{"formula": "Ag3Cu3In2", "sg": "Pmm2, orthorhombic", "xc": "PBEsol", "volume [Å³/atom]": 16.5}
{"formula": "MoO3", "case": "molybdenum-site tantalum in a sheet, 25% Ta", "xc": "PBEsol", "height between the outermost atoms [Å]": 6.346, "mean distance from the doped site to its 5 nearest neighbours [Å]": 1.945, "change in area per atom [%]": 1.383}
{"formula": "B2 PdAl", "sg": "Pm-3m", "xc": "PBEsol", "density of states within about 0.2 eV of the Fermi level [states/eV per atom]": 0.315, "mean Fermi velocity [10⁵ m/s]": 10.49}
{"formula": "NbW2Si6", "sg": "Fmmm", "xc": "rev-vdW-DF2", "remark": "doubtful: it includes the strain energy of another functional's geometry", "formation energy [eV/atom]": -0.36}
{"formula": "TaMoSe4", "sg": "P-6m2", "case": "neutral Ta interstitial, 24-atom cell", "xc": "PBE+D3(BJ)", "density of states within about 0.4 eV of the Fermi level [states/eV per atom]": 0.287}
{"formula": "chalcopyrite MgSiN2", "sg": "I-42d, tetragonal", "measured": "MgSiN2 (Pna21): band gap = 5.6 eV (X-ray emission and absorption)", "xc": "r²SCAN", "calculated widest gap near the Fermi level [eV]": 4.049, "calculated gap between filled and empty levels [eV]": 4.049}
{"formula": "(11-20)-oriented Ca2SeTe surface", "sg": "R3m, rhombohedral", "case": "7.1 Å film", "xc": "HSE06@PBE", "calculated smallest direct gap [eV]": 3.064}
{"formula": "GaAlP2", "sg": "R3m, rhombohedral", "case": "neutral gallium vacancy, 28-atom cell, from the pure elements", "xc": "PBE+D3(BJ)", "remark": "doubtful: it includes the strain energy of another functional's geometry", "formation energy [eV]": 3.14}
{"formula": "kesterite Ag2ZnSiSe4", "xc": "PBE", "remark": "without LO-TO splitting", "highest zone-center phonon frequency [cm-1]": 372}
{"formula": "HfZrO4", "sg": "I4_1/a, tetragonal", "xc": "PBE0@PBE", "calculated smallest direct gap [eV]": 6.982}
{"formula": "Hf3Nb2C5", "sg": "R-3m, rhombohedral", "case": "hafnium-site scandium (site 1 of 2), 16.7% Sc", "xc": "r2SCAN+D3(BJ)-ATM", "density of states within about 0.4 eV of the Fermi level [states/eV per atom]": 0.242}
{"formula": "beta-Si3N4", "sg": "P63/m", "measured": "formation enthalpy = -828 kJ/mol (powder, 298.15 K, fluorine combustion calorimetry)", "xc": "optB88-vdW", "remark": "doubtful: it includes the strain energy of another functional's geometry", "formation energy [eV/atom]": -1.22}
{"formula": "post-perovskite CaIrO3", "xc": "PBEsol", "remark": "doubtful", "largest spin moment on one atom [μB]": 0.172}
{"formula": "(11-20)-oriented Ga5P4As surface", "sg": "R3m, rhombohedral", "case": "5.8 Å film", "xc": "PBE+D3", "ionization energy [eV]": 5.23}
{"formula": "ZnSnSb2", "sg": "I-42d", "case": "(110) surface, 6.7 Å film", "measured": "bulk ZnSnSb2 (chalcopyrite, I-42d): band gap = 0.4 eV (298 K)", "xc": "HSEsol", "calculated band gap [eV]": 0.25}
{"formula": "LiYS2", "sg": "R-3m", "case": "(11-20) surface, 7.7 Å film", "xc": "HSE06@PBE", "calculated smallest direct gap [eV]": 3.382}
{"formula": "(110)-oriented rock salt HfC surface", "case": "8.2 Å film", "measured": "HfC (Fm-3m): work function = 3.4 eV", "xc": "WC", "work function [eV]": 3.77}
{"formula": "(11-20)-oriented KO3Br surface", "sg": "R3m, rhombohedral", "case": "12.1 Å film", "xc": "PBE", "mean distance to the nearest neighbour [Å]": 1.913, "distance between the film's outermost nuclei [Å]": 11.21, "shortest distance between two atoms [Å]": 1.682}
{"formula": "Al3NPAs", "sg": "P3m1", "xc": "LDA", "remark": "doubtful: it includes the strain energy of another functional's geometry", "formation energy [eV/atom]": -0.58}
{"formula": "ScLa2FeO6", "sg": "R-3, rhombohedral", "xc": "r²SCAN", "remark": "not the ground state", "calculated band gap [eV]": 1.51}
{"formula": "WSSe", "sg": "P-3m1, trigonal", "case": "two-dimensional structure, 4 layers", "xc": "WC", "hole mass (harmonic mean over directions) [m_e]": 0.642}
{"formula": "(100)-oriented C11b Cr2Al surface", "case": "7.3 Å film", "xc": "RPBE", "remark": "doubtful", "work function [eV]": 3.75}
{"formula": "TiVSiGe", "sg": "Pmm2, orthorhombic", "case": "silicon-site indium, 12.5% In", "xc": "PBEsol", "density of states within about 0.4 eV of the Fermi level [states/eV per atom]": 0.709}
{"formula": "Y2ScGaAl2N6", "sg": "C2, monoclinic", "xc": "PBEsol", "mean electron effective mass [m_e]": 0.36}
{"formula": "(110)-oriented NaLiSiH6 surface", "sg": "F-43m, cubic", "case": "5.0 Å film", "xc": "PBE+D3(BJ)", "electron affinity [eV]": 2.69}
{"formula": "(100)-oriented Ti2CSi surface", "sg": "Pmn2_1, orthorhombic", "case": "4.5 Å film", "xc": "r2SCAN+rVV10", "remark": "doubtful: it includes the strain energy of another functional's geometry", "surface energy [J/m2]": 2.62}
{"formula": "vulcanite CuTe", "case": "two-dimensional structure, 4 layers", "xc": "rVV10", "cleavage energy [J/m2]": 0.43}
{"formula": "BaSrRuO4", "sg": "I4mm, tetragonal", "xc": "MACE-MPA-0 (machine-learned potential)", "lowest optical phonon at the zone centre (negative if imaginary) [cm⁻¹]": 88.68}
{"formula": "Chevrel-phase Mo6TlSe8", "case": "selenium-site sulfur (3-fold site), 1 in 16", "xc": "PBEsol", "density of states within about 0.4 eV of the Fermi level [states/eV per atom]": 0.530}
{"formula": "(11-20)-oriented wurtzite GaSb surface", "case": "6.5 Å film", "measured": "GaSb (cubic, F-43m): electron affinity = 4.06 eV (300 K)", "xc": "PBEsol", "electron affinity [eV]": 4.50}
{"formula": "Cd4SO3", "sg": "Pm-3m, cubic", "xc": "LDA", "shear modulus (Hill average) [GPa]": 53.54, "Young's modulus (Hill average) [GPa]": 142.9, "highest zone-centre vibration of the computed cell [cm⁻¹]": 408.0, "Poisson's ratio (Hill average)": 0.334, "longitudinal speed of sound in a polycrystal [km/s]": 5.232, "transverse speed of sound in a polycrystal [km/s]": 2.611}
{"formula": "L12 AlCu3", "xc": "r²SCAN", "calculated band gap [eV]": 0.00}